First-principles data

Ir-Ga-Al compound IrGa4Al (space group #140), -1.2% biaxial strain in the (001) plane; r²SCAN; a-axis length 6.359 Å; lattice constant c 9.692 Å; density 8.441 g/cm^3; avg. NN distance rNN 2.572 Å; shortest Ir–X distance (X in the first shell) 2.423 Å; maximum distance from Ir to its first-shell neighbors 2.646 Å
niobium boride Nb3B2 (space group #127), +1.2% biaxial strain in the (001) plane; r²SCAN; a-axis length 6.280 Å; lattice constant c 3.269 Å; density 7.735 g/cm^3; avg. NN distance rNN 2.246 Å; shortest Nb–X distance (X in the first shell) 2.462 Å; maximum distance from Nb to its first-shell neighbors 2.829 Å; vs experiment: unstrained Nb3B2 (P4/mbm): density = 8 g/cm³ (X-ray); unstrained Nb3B2 (tetragonal, P4/mbm): a = 6.185, c = 3.28 Å
BaNa6Sb (space group R-3m); r²SCAN; a-axis length 5.379 Å; lattice constant c 35.79 Å; density 2.206 g/cm^3; avg. NN distance rNN 3.341 Å
Po (polonium) (space group #154); GGA-PBEsol; a-axis length 4.489 Å; lattice constant c 6.200 Å; density 9.623 g/cm^3; avg. NN distance rNN 3.121 Å; vs experiment: Po (α (cubic), Pm-3m): density = 9.32 g/cm³
ordered Cd0.25Hg0.5Zn0.25Te (space group #115); HSE06; a-axis length 4.562 Å; lattice constant c 12.94 Å; density 6.716 g/cm^3; avg. NN distance rNN 2.780 Å
kesterite copper zinc tin sulfide, at 16 GPa; HSE06; a-axis length 5.161 Å; lattice constant c 10.37 Å; density 5.281 g/cm^3; avg. NN distance rNN 2.217 Å; shortest S–X distance (X in the first shell) 2.195 Å; maximum distance from S to its first-shell neighbors 2.337 Å; vs experiment: Cu2ZnSnS4 (kesterite, I-4) at ambient pressure: a = 5.43, c = 10.845 Å (300 K); Cu2ZnSnS4 (tetragonal, I-4) at ambient pressure: density = 4.61 g/cm³
ordered Na0.25Li0.75AuBr2 (space group #166), +1.2% biaxial strain in the (0001) plane; HSE06; a-axis length 8.532 Å; lattice constant c 22.81 Å; density 5.097 g/cm^3; avg. NN distance rNN 2.510 Å; shortest Li–X distance (X in the first shell) 2.776 Å; maximum distance from Li to its first-shell neighbors 2.830 Å
lithium silver iodide Li3AgI4 (space group #38); HSE06; a-axis length 4.581 Å; lattice constant b 9.131 Å; lattice constant c 12.89 Å; density 3.920 g/cm^3; avg. NN distance rNN 2.784 Å
cesium lutetium scandium telluride Cs2LuScTe4 (space group #166); HSE06; a-axis length 4.414 Å; lattice constant c 53.01 Å; density 5.548 g/cm^3; avg. NN distance rNN 3.210 Å
C3Ge4Si6Sn (space group #8); GGA-PBEsol; a-axis length 10.95 Å; lattice constant b 3.164 Å; lattice constant c 13.05 Å; density 4.528 g/cm^3; avg. NN distance rNN 2.137 Å; angle β between the conventional lattice vectors a and c 95.41 °
La-Ni-Au compound La2Ni2Au (space group #65); r²SCAN; a-axis length 3.969 Å; lattice constant b 13.95 Å; lattice constant c 3.865 Å; density 9.193 g/cm^3; avg. NN distance rNN 2.705 Å; shortest Au–X distance (X in the first shell) 2.764 Å
Co-Ag-Ru compound Co4AgRu5 (space group #123); GGA-PBEsol; a-axis length 2.593 Å; lattice constant c 18.47 Å; density 11.35 g/cm^3; avg. NN distance rNN 2.525 Å; shortest Ag–X distance (X in the first shell) 2.593 Å; maximum distance from Ag to its first-shell neighbors 2.871 Å
TaRu (space group P4/mmm), +0.75% uniaxial strain along [001]; r²SCAN; a-axis length 3.040 Å; lattice constant c 3.422 Å; density 14.80 g/cm^3; avg. NN distance rNN 2.748 Å; shortest Ta–X distance (X in the first shell) 2.748 Å; maximum distance from Ta to its first-shell neighbors 3.422 Å; vs experiment: unstrained TaRu (L1_0, P4/mmm): density = 14.83 g/cm³; unstrained TaRu (P4/mmm): a = 3.155, c = 3.206 Å (diffraction)
Cl2GaI2Y (space group #2), +1% biaxial strain in the (001) plane; r²SCAN+rVV10; a-axis length 7.891 Å; lattice constant b 8.120 Å; lattice constant c 8.352 Å; density 3.785 g/cm^3; avg. NN distance rNN 2.816 Å; shortest Ga–X distance (X in the first shell) 2.932 Å
Sr2MgH6 (space group P-3m1); GGA-PBEsol; a-axis length 5.412 Å; lattice constant c 4.148 Å; density 3.244 g/cm^3; avg. NN distance rNN 2.074 Å; vs experiment: a = 5.561, c = 4.171 Å (293 K, powder diffraction)
Ti-Co-Sn compound TiCo2Sn (space group #123), +1% biaxial strain in the (001) plane; r²SCAN; a-axis length 3.128 Å; lattice constant c 5.899 Å; density 8.181 g/cm^3; avg. NN distance rNN 2.629 Å; shortest Ti–X distance (X in the first shell) 2.598 Å; maximum distance from Ti to its first-shell neighbors 2.598 Å; vs experiment: unstrained TiCo2Sn (AlCu2Mn type, Fm-3m): density = 8.49 g/cm³ (X-ray density)